First-principles data

Formula, Space group, measured, Functional, Remark, Result
rock-salt LiBr, "Fm-3m, #225", band gap 7.6 eV (NaCl structure), HSE06 hybrid DFT, -, calculated energy band gap 6.2 eV
Ga₅Dy₃O₁₂ garnet, -, -, r2SCAN+D4, -, ΔH_f -2.9 eV/atom
Al₅Co₂, "P6₃/mmc, #194", "a = 7.672, c = 7.609 Å (Al5Co2 type, hP28)", OFR2, -, lattice parameter along the a axis 7.604 Å; unit-cell parameter c 7.508 Å
W₅B₂₁, "P6₃/m, #176", -, HSE06 hybrid DFT, -, ΔH_f -0.2 eV/atom
PrFe4P12, Im-3, -, DFT (PBEsol), 4f moments left out, net magnetic moment μ 0.0 μB/atom
α-GaTe, -, "highest zone-centre phonon 283 cm⁻¹ (monoclinic layered, single crystal, 300 K, micro-Raman)", DFT (PBEsol), without LO-TO splitting, highest-frequency Γ mode without LO–TO splitting 278 cm^-1
Cs2SO4, Pnma, -, r2SCAN meta-GGA, the highest of several in any direction, long-wavelength LO phonon frequency ω_LO 1152 cm^-1
alpha-Sn, -, "C11 69 GPa (gray tin, 300 K), C12 33 GPa (inelastic neutron scattering data); Sn (I41/amd): shear modulus 20 GPa; Sn (beta (white tin), I41/amd): Poisson's ratio 0.33; Sn (β, I41/amd): Young's modulus 50 GPa (298 K)", SCAN, -, rigidity modulus μ of the isotropic aggregate 22.7 GPa; aggregate Young's modulus 57.9 GPa; effective isotropic Poisson ratio 0.272; C11 63.6 GPa; C12 31.6 GPa; C13 31.6 GPa
fluorite-type TiH₂, -, volume 7.25 Å³/atom (diffraction), LAK, -, volume 7 A^3/atom
Pb₂NbO₈Se₂Cl, "P2₁, #4", -, r2SCANh, -, lattice parameter along the a axis 8.659 Å; b lattice parameter 5.418 Å; unit-cell parameter c 10.787 Å; interaxial angle β 112.42 deg
Al₂Fe₃Si₄, "Cmcm, #63", -, OFR2, -, Fe spin moment 0.00 Bohr magnetons
B2 PtSc, -, "formation enthalpy -209.6 kJ/mol, or -1.086 eV/atom", r2SCAN meta-GGA, -, ΔH_f -1.3 eV/atom
La2O2(SO4), C2/c, band gap 5.3 eV (monoclinic), optB88-vdW, -, calculated minimum direct energy gap 4.82 eV
Ag₂NbS₈P₂, "Pnma, #62", -, r2SCAN-L, -, ΔH_f -0.5 eV/atom
layered perovskite Sr2RuO4, I4/mmm, "Debye temperature 465 K (300 K, from elastic constants by resonant ultrasound spectroscopy)", revPBE+D3, -, longitudinal sound velocity 6.15 km/s; speed of sound (shear) 3.28 km/s; θ_Debye 455 K
Au₃Hf, "Pmmn, #59", -, r2SCAN+D3, -, lattice parameter along the a axis 4.796 Å; b lattice parameter 6.031 Å; unit-cell parameter c 4.892 Å
ZrGeTe4, Cmc21, -, HSE06 hybrid DFT, -, calculated minimum direct energy gap 1.04 eV
B2 CsBr, -, "formation enthalpy -405.8 kJ/mol (298.15 K, evaluated thermochemical data)", r2SCAN meta-GGA, -, ΔH_f -2.0 eV/atom
Sn₂Na₃ClF₆, "R-3c, #167", band gap 3.88 eV (UV-vis-NIR diffuse reflectance), HSE06 hybrid DFT, -, calculated energy band gap 4.4 eV
CsSbS2, P21/c, -, r2SCAN-L, -, calculated energy band gap 2.0 eV
rock-salt LuN, -, smallest direct gap 1.6 eV (optical interband edge), r2SCAN0, -, calculated minimum direct energy gap 2.56 eV
rock-salt BaSe, -, highest zone-centre phonon 100 cm⁻¹ (infrared reflection TO mode), r2SCAN+rVV10, without LO-TO splitting, highest-frequency Γ mode without LO–TO splitting 111 cm^-1
CdBiO₂Cl, "P2₁/m, #11", -, optB86b-vdW, -, calculated energy band gap 3.0 eV
beta-SrCN₂, "R-3m, #166", "volume 17.12 Å³/atom (293 K, diffraction)", r2SCAN meta-GGA, -, volume 17 A^3/atom